AlBNP (P-6m2), Ti substituting for Al, under +1.5% of biaxial strain in the (0001) plane (on the ordered crystal's own axes), 25% Ti | LDA | calculated width of the largest electronic gap close to E_F 0.487 eV | calculated ε(lowest unoccupied) − ε(highest occupied) 0.000 eV
CaAgAs (P6_3/mmc, hexagonal) | r²SCAN | volume 22.4 Å3/atom; vs measured: CaAgAs (P-62m): volume = 21.32 Å³/atom (diffraction)
4H-SnS2 (P6_3mc, hexagonal), 2D sheet, 2 ML | PBE+D3 | ionisation energy 6.76 eV; vs measured: SnS2 (P-3m1): ionisation energy = 6.44 eV (single crystal, 300 K, slight surface contamination, possible band bending, XPS)
3R-TaS2, 2D sheet, 1 monolayer | PBE+D3(BJ) | mean nearest-neighbour (NN) spacing 2.474 Å | thickness between the outermost atoms 3.139 Å | lattice constant a 3.312 Å
HfZrCN (R3m, rhombohedral), neutral Hf vacancy (V_Hf), 28-atom cell, μ_i = μ_i(pure element) | r²SCAN | defect formation energy 5.46 eV
Hf2SnS6 (C2/m, monoclinic), 2D sheet, 1 monolayer | r2SCAN+D3(BJ) | electron affinity χ 5.44 eV
GaTeCl (Pnnm), sheet, 1 layer | PBE+D3(BJ) | cleavage energy 0.26 J/m2
BiSbTe3, neutral antisite Bi on the Sb sublattice (Bi_Sb) in a sheet, supercell size: 20 atoms | GGA-PBE | ionisation energy 5.22 eV
Fe2Ni3, slab model of the (100) surface, film thickness ~7 Å, {211}-oriented with respect to the parent cubic axes, Co in place of the outermost Ni | r²SCAN | work function φ 4.30 eV
ZrCuSi2 (P4/nmm, tetragonal) | PET-OMat-S (machine-learned potential) | volume 15.5 Å3/atom
hafnon (HfSiO4), (110)-oriented surface, 7.0 Å thick | GGA-PBEsol | calculated band gap 4.31 eV; vs measured: bulk HfSiO4 (amorphous): band gap = 6.0 eV
FeCoNi (I4mm, tetragonal), Al substitutional on Fe (Al_Fe), site fraction 1/9 | PET-OMat-S (machine-learned potential) | energy of substitution -0.99 eV